We ran DFT-PBEsol on SrCa2N2 [#164] and found that its net magnetization is 0.0 μB/atom. When K2Sn2S5 [#15] is calculated with DFT-r2SCAN, the mean atomic volume is 27 Å3/atom. We ran DFT-PBEsol on Ca2V3O5 [#77] and found that its mean atomic volume is 11 Å3/atom. When monoclinic AgO is calculated with DFT-r2SCAN, the E_f is -0.1 eV per atom. In experiments on it, the formation enthalpy is -12.1 kJ/mol (298 K). We ran r2SCAN+rVV10 on Sr3La2W2O12 [#148] and found that its crystal density is 6.84 g/cm3, its signed distance to the hull of all other phases (positive above) is 64 meV atom⁻¹ and its E_coh is 6.57 eV per atom. We ran DFT-PBE on Cs2AcBr5 [#63] and found that its E_f is -2.0 eV per atom. When TlSr3Fe4O12 [Amm2] is calculated with r2SCAN+U (remark: the magnetic order is undecided), the net magnetization is 0.4 μB/atom. We ran r2SCAN+U on RaMnO2 [#64] and found that its E_f is -2.3 eV per atom. When SrTeO3 [R3c] is calculated with r2SCAN+rVV10, the mean atomic volume is 16 Å3/atom. Measurements on SrTeO3 (C2) find a volume of 17.89 Å³/atom (295 K, diffraction). We ran DFT-r2SCAN on CsCl-type VRu (no spin) and found that its mean atomic volume is 13 Å3/atom. Experiment gives VRu (Pm-3m) a volume of 13.37 Å³/atom (diffraction). When BaGe2 [#74] is calculated with DFT-r2SCAN, the E_f is -0.6 eV per atom. When Sr2IrNbO6 [#155] is calculated with DFT-r2SCAN, the E_f is -2.6 eV per atom. When CsRbO [P2/m] is calculated with r2SCAN+rVV10, the crystal density is 4.35 g/cm3, the signed distance to the hull of all other phases (positive above) is 29 meV atom⁻¹ and the E_coh is 2.62 eV per atom. When LiMnSbTe3 [#8] is calculated with r2SCAN+rVV10, the largest atomic magnetic moment is 4.39 Bohr magnetons, the saturation magnetization is 0.00 T and the FM stabilisation energy against the most favourable competing order is -14 meV per magnetic atom. When Ac2HAsO2 [#156] is calculated with DFT-r2SCAN, the mean atomic volume is 20 Å3/atom. We ran DFT-r2SCAN on CaCd4O5 [#87] and found that its net magnetization is 0.0 μB/atom. When CsKNi2F6 [#123] is calculated with r2SCAN+U, the theoretical lowest direct bandgap is 4.93 eV. When NaLu2HF6 [#82] is calculated with DFT-HSE06, the theoretical energy band gap is 5.4 eV. We ran DFT-r2SCAN on Ba2GeS4 [Pnma] and found that its ε_elec from r2SCAN is 4.82. When Cs3Y2PdSb3 [Pmmn] is calculated with r2SCAN+rVV10, the net magnetization is 0.0 μB/atom. We ran DFT-PBE on LiRhPtAl4 [#123] and found that its crystal density is 6.37 g/cm3, its E_coh is 4.57 eV per atom and its DOS at the Fermi level is 0.40 per eV per atom. We ran DFT-r2SCAN on La5Sn3C [#193] and found that its mean atomic volume is 31 Å3/atom. When NaCo2O4 [C2/m] is calculated with DFT-r2SCAN (remark: the magnetic order is undecided), the largest atomic magnetic moment is 0.39 Bohr magnetons, the saturation magnetization is 0.00 T, the absolute DOS spin polarization at EF is 0.0 % and the FM stabilisation energy against the most favourable competing order is -1 meV per magnetic atom. In experiments on Na0.5CoO2 (alloy, Pmmn), the ordered moment is 0.34 μB (for Co, Co1 site (larger moment), low temperature, neutron diffraction). We ran DFT-r2SCAN on Cs2Au2SnS4 [#70] and found that its crystal density is 5.36 g/cm3, its signed distance to the hull of all other phases (positive above) is -31 meV atom⁻¹ and its E_coh is 3.43 eV per atom. When CsBiTe4 [#125] is calculated with r2SCAN+rVV10, the G is 10 GPa and the Young's modulus is 27 GPa. We ran DFT-r2SCAN on YFe4B4 [P42/nmc] and found that its mean atomic volume is 10 Å3/atom. When MnO [#194] is calculated with r2SCAN+U, the largest atomic magnetic moment is 4.23 Bohr magnetons, the saturation magnetization is 0.00 T and the FM stabilisation energy against the most favourable competing order is -99 meV per magnetic atom. When MnO (Fm-3m) is measured, the ordered moment is 4.79 μB (for Mn). We ran r2SCAN+D4 on Te2Cl [P-1] (no spin) and found that its theoretical lowest direct bandgap is 0.96 eV. We ran DFT-r2SCAN on K2RuTaO6 [#225] and found that its E_f is -2.2 eV per atom. We ran r2SCAN+rVV10 on YMn4Cu2Ge2 [#139] and found that its crystal density is 6.80 g/cm3, its E_coh is 4.17 eV per atom and its DOS at the Fermi level is 0.46 per eV per atom. When Co2TeO6 [C2/m] is calculated with r2SCAN+U+rVV10, the net magnetization is 0.0 μB/atom. When MnAl2Te4 [#111] is calculated with r2SCAN+rVV10, the E_f is -0.5 eV per atom.